First-principles data

Formula	Symmetry	System	measured	Theory	Remark	Result
RbMnSb	P4/nmm	-	ordered moment = 4.22 μB (for Mn, at 9.9 K, by neutron diffraction)	DFT (PBEsol)	-	isotropic shear modulus μ (Hill approximation) 14.16 GPa; Hill-averaged Young's modulus 34.81 GPa; highest spin moment of any atom 3.808 Bohr magnetons; Voigt-Reuss-Hill Poisson ratio ν_VRH 0.229; isotropic aggregate VP 2.865 km/s
W3MoO12	I4mm	+2.4% biaxial strain in the (001) plane	-	DFT (PBEsol)	-	calculated Eg^dir 0.297 eV
4H-SiC	P63mc	-	a = 3.079, c = 10.073 Å (4H), density = 3.21 g/cm³ (4H)	DFT-LDA	-	cell length a 3.066 Å; c 10.04 Å; ρ_calc 3.259 g/cm^3; average nearest-neighbor distance ⟨dNN⟩ 1.877 Å; shortest bond length from C to its first coordination sphere 1.876 Å; largest C–ligand distance in the first coordination shell 1.887 Å
LaYAl2O6	I-42m	-	-	BLYP	doubtful: it includes the strain energy of another functional's geometry	E_form -3.43 eV per atom
CuAg	Pm-3m	-	-	optB88-vdW	-	calculated band-gap energy 0.00 eV
Pb3HfTi2O9	Cmm2	-	-	SevenNet-0 (machine-learned potential)	-	lowest zone-center optical phonon frequency (negative if imaginary) 40.72 cm^-1
EuRhAu2Si2	Cmmm	-	-	PBE+U	-	E_form -0.49 eV per atom
Nb3Ta3PtAl	R3	-	-	SevenNet-l3i5 (machine-learned potential)	-	bulk elastic modulus 192 GPa